Computed values

Task: estimate the PBEsol result for brookite TiO2 (space group Pbca).
Answer: V/N 10.7 Å3/atom
As measured, TiO2 (Pbca) has a volume of 10.72 Å³/atom (diffraction).